Computed values

## Al₃InP₂Sb₂ (P4̄m2, No. 115), in the unit cell of InGa₃P₂Sb₂
PET-OMat-S (machine-learned potential) results
remark: without LO-TO splitting
highest Γ-point phonon frequency: 373 cm⁻¹

## CrSi2-type TaGe₂, under +2.25% shear between [0001] and [11̄00]
HSE06 hybrid DFT results
remark: without LO-TO splitting
highest Γ-point phonon frequency: 256 cm⁻¹

## ordered K₂Te₀.₅Se₀.₅ (P4/mmm, No. 123)
PET-OMAD-S (machine-learned potential) results
remark: without LO-TO splitting
highest Γ-point phonon frequency: 145 cm⁻¹

## RbScMgBr6 (P312)
r2SCAN meta-GGA results
remark: without LO-TO splitting
highest Γ-point phonon frequency: 290 cm⁻¹

## α-nitrogen (N), 3 GPa
MACE-MPA-0+D3(BJ) (machine-learned potential) results
remark: without LO-TO splitting
highest Γ-point phonon frequency: 2431 cm⁻¹
measured: N2 (Pa-3) at ambient pressure: highest zone-centre phonon 2328 cm⁻¹ (Raman)

## AuCaP (P6₃/mmc, No. 194)
HSE06 hybrid DFT results
remark: without LO-TO splitting
highest Γ-point phonon frequency: 235 cm⁻¹

## GeGaAsS (P3m1, No. 156)
PET-OMAD-S+D3(BJ) (machine-learned potential) results
remark: without LO-TO splitting
highest Γ-point phonon frequency: 330 cm⁻¹

## GaLaSeS (Pm, No. 6)
DFT (PBEsol) results
remark: without LO-TO splitting
highest Γ-point phonon frequency: 227 cm⁻¹

## BiMg₄ (P3̄m1, No. 164)
r2SCAN meta-GGA results
remark: without LO-TO splitting
highest Γ-point phonon frequency: 262 cm⁻¹

## HgPbSe (P3m1)
DFT (PBEsol) results
remark: without LO-TO splitting
highest Γ-point phonon frequency: 104 cm⁻¹

## IrCdNaH₆ (F4̄3m, No. 216)
vdW-DF2 results
remark: without LO-TO splitting
highest Γ-point phonon frequency: 2031 cm⁻¹

## PtIr₃Si₄ (P4/mmm, No. 123)
DFT (PBEsol) results
remark: without LO-TO splitting
highest Γ-point phonon frequency: 436 cm⁻¹